formula & symmetry & case & functional & result & experimental value \\
\hline
monoclinic ordered Zr$_{0.4}$Ti$_{0.6}$N & C2/m & +1.5% biaxial strain in the (001) plane & PBE & DOS within ~0.2 eV of E$_F$ 0.435 states/eV per atom; total energy per atom referenced to zero strain 7.331 meV per atom; avg. in-plane stress (+ = tension) 7.263 GPa & - \\
hexagonal La-Fe-Sn compound LaFe$_3$Sn$_2$ & P6/mmm & on the lattice of LaRu3Sn2 & PBE & DOS within ~0.2 eV of E$_F$ 0.987 states/eV per atom; electron spin polarization in an energy window around E$_F$ -18.11 %; largest local magnetic moment (spin contribution) 2.390 Bohr magnetons & - \\
fcc Ti & - & - & PBE & DOS within ~0.2 eV of E$_F$ 1.636 states/eV per atom; ⟨v$_F$⟩ 3.565 10⁵ m/s; arithmetic mean of the Voigt and Reuss shear moduli 33.15 GPa; VRH Young's modulus 90.21 GPa; c$_{11}$ 128.3 GPa; c$_{12}$ 97.71 GPa & Ti (P63/mmc): shear modulus = 44 GPa; Ti (α, hcp, P63/mmc): Young's modulus = 116 GPa (annealed) \\
tetragonal copper zinc oxide (CuZnO$_2$) & P-4m2 & - & rSCAN & DOS within ~0.2 eV of E$_F$ 0.571 states/eV per atom & - \\
orthorhombic gold nickel boride (AuNiB) & Pmn2$_1$ & on the lattice of PdNiB & r²SCAN & DOS within ~0.2 eV of E$_F$ 0.223 states/eV per atom & - \\
hexagonal Pb1 Si1 & P6$_3$mc & on the lattice of SiIn & vdW-DF & DOS within ~0.2 eV of E$_F$ 0.197 states/eV per atom; ⟨v$_F$⟩ 4.199 10⁵ m/s & - \\
hexagonal molybdenum chromium telluride (MoCrTe$_4$) & P-6m2 & - & rev-vdW-DF2 & DOS within ~0.2 eV of E$_F$ 0.410 states/eV per atom; electron spin polarization in an energy window around E$_F$ 67.52 %; largest local magnetic moment (spin contribution) 2.308 Bohr magnetons & - \\
cubic manganese platinum antimonide (MnPtSb) & F-43m & - & r²SCAN & DOS within ~0.2 eV of E$_F$ 0.300 states/eV per atom; ⟨v$_F$⟩ 8.151 10⁵ m/s; electron spin polarization in an energy window around E$_F$ 41.98 %; arithmetic mean of the Voigt and Reuss shear moduli 36.40 GPa; VRH Young's modulus 99.08 GPa; c$_{11}$ 154.0 GPa & - \\